Calculated properties

Nb<sub>2</sub>V<sub>5</sub>O<sub>10</sub> in #2 was studied in r2SCAN, where its largest atomic moment equals 1.93 μB, its magnetisation equals 0.00 T and its lead of parallel spins over the best other order equals -253 meV per magnetic atom.
1T-PtSe<sub>2</sub> was studied in r2SCAN+rVV10, where its net moment equals 0.00 μB/atom.
Ag<sub>2</sub>Ta<sub>2</sub>Se<sub>5</sub> in #166 was studied in r2SCAN+rVV10, where its density equals 8.64 g/cm³, its energy above competing phases equals 99 meV/atom, its cohesive energy equals 4.63 eV/atom and its states at Fermi level equals 0.55 per eV per atom.
a (001)-oriented LiTaNb<sub>2</sub>N<sub>4</sub> surface in #60 was studied in r2SCAN, where its surface energy equals 2.33 J/m2.
a (11-23)-oriented BaCl<sub>2</sub> surface in #194 was studied in r2SCAN+rVV10 (remark: perhaps lowered by a distortion), where its surface energy equals 0.35 J/m2.
Measurements on BiCu2O2(PO4) (Pnma) find a volume of 11.86 Å³/atom (diffraction). BiCu<sub>2</sub>O<sub>2</sub>(PO<sub>4</sub>) in #62 was studied in r2SCAN+rVV10, where its volume equals 11.8 Å³/atom.
Within HSE06, NdCuO<sub>3</sub> in #167 is found to have an energy of formation of -1.95 eV/atom.
Within r2SCAN, Ca<sub>3</sub>AsP in #62 is found to have a density of 2.88 g/cm³, an energy above competing phases of -10 meV/atom and a cohesive energy of 3.87 eV/atom.
Within r2SCAN+U, Ti<sub>2</sub>GeO<sub>3</sub> in #36 is found to have an energy of formation of -2.57 eV/atom.
Na<sub>2</sub>CuO<sub>2</sub> in #36 was studied in r2SCAN+U, where its density equals 3.88 g/cm³ and its energy above competing phases equals -10 meV/atom.
SnSe3 in P21/m was studied in r2SCAN+rVV10, where its density equals 5.57 g/cm³, its energy above competing phases equals 288 meV/atom, its cohesive energy equals 2.94 eV/atom and its states at Fermi level equals 0.36 per eV per atom.
MnFeSe<sub>2</sub>I in #2 was studied in r2SCAN+rVV10, where its volume equals 27.8 Å³/atom.
CsGa<sub>3</sub>Te<sub>8</sub>Cl<sub>12</sub> in #1 was studied in HSE06, where its calculated least direct gap equals 1.46 eV and its calculated band gap with spin-orbit coupling equals 1.45 eV.
NiGa3O3 in C2/m was studied in r2SCAN, where its density equals 6.67 g/cm³, its energy above competing phases equals 97 meV/atom, its cohesive energy equals 4.61 eV/atom and its states at Fermi level equals 0.13 per eV per atom.
Within r2SCAN, LaCuO<sub>2</sub> in #123 is found to have a density of 7.26 g/cm³, an energy above competing phases of 235 meV/atom, a cohesive energy of 5.66 eV/atom and a states at Fermi level of 0.23 per eV per atom.
Cu<sub>2</sub>Si<sub>5</sub> in #166 (no spin) was studied in r2SCAN, where its calculated band gap equals 0.00 eV.